Calculated properties

Within HSE06, the (110) surface of HfZr4N [P-1] (7.4 Å film) is found to have a DOS within ~0.2 eV of E_F of 0.690 states/eV per atom.
Within r2SCAN+rVV10, the point defect Sn(Pb) in PbK2SeTe [P-1, no. 2] (substitution level 1/6) is found to have a substitutional energy of 0.0 eV.
AlFe2B2 [Cmmm, no. 65] was studied in r²SCAN, where its DOS within ~0.4 eV of E_F equals 0.195 states/eV per atom, its near-E_F spin polarization equals 25.35 % and its highest spin moment of any atom equals 1.603 μB. As measured, it has an ordered moment of 1.3 μB (for Fe, at 8 K, by neutron diffraction, on a powder).
The point defect Cu(Rh) in Al5Co4Rh [P4/mmm, no. 123] (substitution level 1/4) was studied in PBEsol, where its substitutional energy equals 1.8 eV.
Within PBEsol+DMFT, the Ga5Co6Fe(010) surface [Cmmm, no. 65] (thickness t = 12.1 Å) is found to have a maximum PM-phase persistent d-shell moment of 2.456 μB and a max. d-shell μ_inst of 2.698 μB.
Within M06-SX, ordered Cd0.5Zn0.5S [Pmm2, no. 25] is found to have a computed largest E_g near the Fermi energy of 2.584 eV and a computed gap between the highest occupied and lowest unoccupied levels of 2.584 eV.
Within r²SCAN, CaC2N2S2 [C2/c, no. 15] is found to have an a-axis length of 9.757 Å, a b of 6.402 Å, a c of 7.763 Å and a lattice parameter β (conventional cell) of 90.33 degrees. Measurements on it find a = 9.617, b = 6.424, c = 7.872 Å (single crystal, single-crystal diffraction, on the paper's own axes).
Within LDA, ordered NiSi0.875Ge0.125 [R3, no. 146] (remark: doubtful: it includes the strain energy of another functional's geometry) is found to have a formation energy from the elements of -0.5 eV atom⁻¹.
Within PBEsol, the NbRb2Cl6(111) surface [Fm-3m, no. 225] (thickness t = 23.0 Å) is found to have a DOS within ~0.2 eV of E_F of 1.105 states/eV per atom.
The (110) surface of SrYAgSSe2 [Cmcm] (3.9 Å film) was studied in HSE06, where its computed lowest direct band-gap energy E_dir equals 2.054 eV.
Within r²SCAN, Zr substituting for Ti in Ti2NbIn [Fm-3m] (1 in 16) is found to have a substitutional energy of 0.2 eV.
Within MS-PBEl, the point defect Lu(Sc) in Sc2SrO4 [Cmcm, no. 63] (substitution level 1/12) (remark: doubtful: it includes the strain energy of another functional's geometry) is found to have a substitutional energy of 0.2 eV.
Within PBEsol, V3Sc2O8 [C2/m, no. 12] is found to have an average volume per atom of 11 Å³/atom.
ScRhCu2 [I4/mmm] was studied in HSEsol, where its DOS within ~0.2 eV of E_F equals 0.254 states/eV per atom and its Fermi velocity averaged over the Fermi surface equals 6.229 10⁵ m/s.
Within HSE06, the neutral point defect O(i) in Al3BN2P2 [P3m1, no. 156] (32 atoms/cell) is found to have a DOS within ~0.4 eV of E_F of 0.058 states/eV per atom.
the MoTi2Sb(110) surface [P4/mmm, no. 123] (thickness t = 12.0 Å) was studied in LDA, where its computed bandgap energy equals 0.0 eV.
Within HSE06, the ordered W0.5Mo0.5(111) surface [Fd-3m, no. 227] (thickness t = 7.3 Å) is found to have a DOS within ~0.2 eV of E_F of 0.606 states/eV per atom.
The point defect As(Ge) (next to 4 Ir and 2 Pt) in PtIr3Ge4 [Pm, no. 6] (substitution level 1/16) was studied in PBEsol, where its substitutional energy equals 0.2 eV.
The neutral point defect As(Au) in AuLaAs [P3m1, no. 156] (27-atom supercell, elemental reference states) was studied in PBEsol (remark: doubtful: a reported test of magnetic order or of stability may not show what is said of it), where its formation enthalpy equals 0.0 eV.
the PtMoTi3(001) surface [Cmcm, no. 63] (thickness t = 6.6 Å) was studied in PBEsol, where its surface energy equals 2.4 J/m^2.
Within HSE06, the AuLaS2(010) surface [C2/m, no. 12] (thickness t = 9.2 Å) (remark: doubtful: it includes the strain energy of another functional's geometry) is found to have a surface energy of 0.5 J/m^2.
VHf3Se6Te2 [Pm, no. 6] was studied in PET-OMat-S (machine-learned potential) (remark: doubtful: it includes the strain energy of another functional's geometry), where its formation energy from the elements equals -1.0 eV atom⁻¹.
Within LDA, the point defect Al(Co) in ZnCo2ScGe2 [P-3m1, no. 164] (substitution level 1/12) is found to have a DOS within ~0.4 eV of E_F of 0.687 states/eV per atom.
The neutral point defect Vac(Al) (next to 1 As and 3 Sb) in Al2In2AsSb3 [P3m1, no. 156] (32 atoms/cell) was studied in HSE06, where its computed gap between the highest occupied and lowest unoccupied levels equals 0.000 eV.
Ni2Nd2Mg [P4/mbm, no. 127] was studied in r²SCAN, where its average volume per atom equals 21 Å³/atom.
Fe3LaCaSrO9 [P3m1, no. 156] was studied in r²SCAN, where its average volume per atom equals 11 Å³/atom.
Within PET-MAD-S 1.6 (machine-learned potential), the neutral point defect Vac(Ba) in AlB2-type Ga2Ba (24-site supercell, μ_Ba at the Ba-rich limit) is found to have a formation enthalpy of 3.2 eV.
Within LDA, the point defect S(O) in RuSrBa2O6 [R-3, no. 148] (substitution level 1/18) (remark: not the ground state; doubtful: it includes the strain energy of another functional's geometry) is found to have a substitutional energy of 2.7 eV.
ReNaF6 [Fm-3m, no. 225] was studied in r²SCAN, where its magnetization M equals 0.2 μ_B/atom.
Within r2SCAN+rVV10, Nb2FeO6 [C2/m, no. 12] is found to have a highest spin moment of any atom of 3.453 μB. Experimentally, Nb2FeO6 (Pbcn) has an ordered moment of 3.87 μB (for Fe, 4.2 K).
Within r2SCAN+D3(BJ)+SOC, the Ga4NP2As(11-20) surface [P3m1, no. 156] (thickness t = 9.3 Å) (remark: doubtful: the cells may differ in a second way, such as a distortion that only some of them made, so their differences needn't come from the stated change) is found to have an EA of 3.8 eV.
Y substituting for W in NiWO4 [P2/c] (1 in 4) was studied in PBEsol+DMFT (remark: not the ground state), where its maximum PM-phase persistent d-shell moment equals 1.806 μB and its max. d-shell μ_inst equals 1.865 μB.